{"formula": "MoSSe", "sg": "#51", "case": "sheet, 2 layers", "xc": "HLE17", "conduction band minimum below the vacuum level [eV]": 5.48}
{"formula": "ordered ZrS0.5SeTe0.5", "sg": "#8", "case": "sheet, 2 layers", "xc": "r2SCAN meta-GGA", "remark": "doubtful", "conduction band minimum below the vacuum level [eV]": 5.15}
{"formula": "GeSi5", "sg": "#11", "case": "(010) facet, 3.9 Å film, hydrogen-capped", "xc": "HSE06 hybrid DFT", "conduction band minimum below the vacuum level [eV]": 2.63}
{"formula": "Mg2AgInS4", "sg": "#8", "case": "(010) facet, 10.1 Å film", "xc": "AM05", "conduction band minimum below the vacuum level [eV]": 4.03}
{"formula": "Sr2Rh", "case": "(111) film, about 8 Å thick, with Na for the outermost Sr", "xc": "MS-B86bl", "conduction band minimum below the vacuum level [eV]": 2.29}
{"formula": "wurtzite MgS", "sg": "#186", "case": "(11-20) facet, 18.1 Å film", "xc": "HSEsol", "conduction band minimum below the vacuum level [eV]": 2.79}
{"formula": "BaRhBiO6", "sg": "P312", "case": "(11-20) surface, 10.8 Å film", "xc": "DFT-LDA", "conduction band minimum below the vacuum level [eV]": 5.95}
{"formula": "Pt3TeS5", "sg": "#8", "case": "sheet, 1 layer", "xc": "HSE06+D3(BJ)", "remark": "doubtful", "conduction band minimum below the vacuum level [eV]": 4.01}
{"formula": "ordered Hf0.5Zr0.5S2", "sg": "#12", "case": "sheet, 1 layer", "xc": "rev-vdW-DF2", "conduction band minimum below the vacuum level [eV]": 5.42}
{"formula": "GeSi2", "sg": "I41/amd", "case": "(110) surface, 9.6 Å film, hydrogen-capped", "xc": "r2SCAN+rVV10", "conduction band minimum below the vacuum level [eV]": 3.60}
{"formula": "Sn2NiF6", "sg": "#147", "case": "(10-10) facet, 10.1 Å film", "xc": "HSE06 hybrid DFT", "conduction band minimum below the vacuum level [eV]": 2.76}
{"formula": "ordered Sb2S1.5Te1.5", "sg": "#10", "case": "sheet, 1 layer", "xc": "r2SCAN+D3(BJ)", "conduction band minimum below the vacuum level [eV]": 4.89}
{"formula": "ZrSe2", "sg": "P-6m2", "case": "sheet, 3 layers", "xc": "r2SCAN+D3(BJ)", "remark": "doubtful", "conduction band minimum below the vacuum level [eV]": 5.63, "experiment": "ZrSe2 (P-3m1): electron affinity = 5.02 eV ((001) face, photoemission threshold minus known band gap)"}
{"formula": "Sn4GeS5Se5", "sg": "Cm", "case": "sheet, 1 layer", "xc": "r2SCAN+D3(BJ)", "remark": "doubtful", "conduction band minimum below the vacuum level [eV]": 5.60}
{"formula": "Cs2CaCl2I2", "sg": "#139", "case": "(100) facet, 10.8 Å film", "xc": "GAM", "conduction band minimum below the vacuum level [eV]": 1.70}
{"formula": "ZnSe", "sg": "#160", "case": "(11-20) facet, 8.0 Å film", "xc": "optB88-vdW", "conduction band minimum below the vacuum level [eV]": 3.67, "experiment": "ZnSe (cubic, F-43m): electron affinity = 4.09 eV"}
{"formula": "Ba2PoMnO6", "sg": "Fm-3m", "case": "(110) surface, 11.6 Å film", "xc": "GGA-PBEsol", "remark": "not the ground state", "conduction band minimum below the vacuum level [eV]": 3.89}
{"formula": "OsBiSe", "sg": "#14", "case": "(010) facet, 6.4 Å film", "xc": "HSE06 hybrid DFT", "conduction band minimum below the vacuum level [eV]": 4.24}
{"formula": "Ba4SbTe2Br", "sg": "#139", "case": "(100) facet, 6.9 Å film", "xc": "r2SCAN meta-GGA", "conduction band minimum below the vacuum level [eV]": 2.16}
{"formula": "MgBe2Se3", "sg": "#9", "case": "(010) facet, 17.3 Å film", "xc": "HSEsol", "conduction band minimum below the vacuum level [eV]": 2.89}
{"formula": "Si3Ge2Sn", "sg": "#119", "case": "(100) facet, 4.0 Å film, hydrogen-capped", "xc": "HISS", "conduction band minimum below the vacuum level [eV]": 2.82}
{"formula": "Na2Tl3Br5", "case": "(100) film, about 13 Å thick (on the ordered crystal's own axes), with Cs for the outermost Tl", "xc": "DFT-LDA", "conduction band minimum below the vacuum level [eV]": 1.95}
{"formula": "InGaS2Se", "sg": "Cmc21", "case": "sheet, 3 layers", "xc": "DFT-LDA", "remark": "doubtful: the cell may not be fully relaxed", "conduction band minimum below the vacuum level [eV]": 5.04}
{"formula": "ordered ZrSe1.5Te0.5", "case": "sheet", "xc": "r2SCAN meta-GGA", "conduction band minimum below the vacuum level [eV]": 5.01}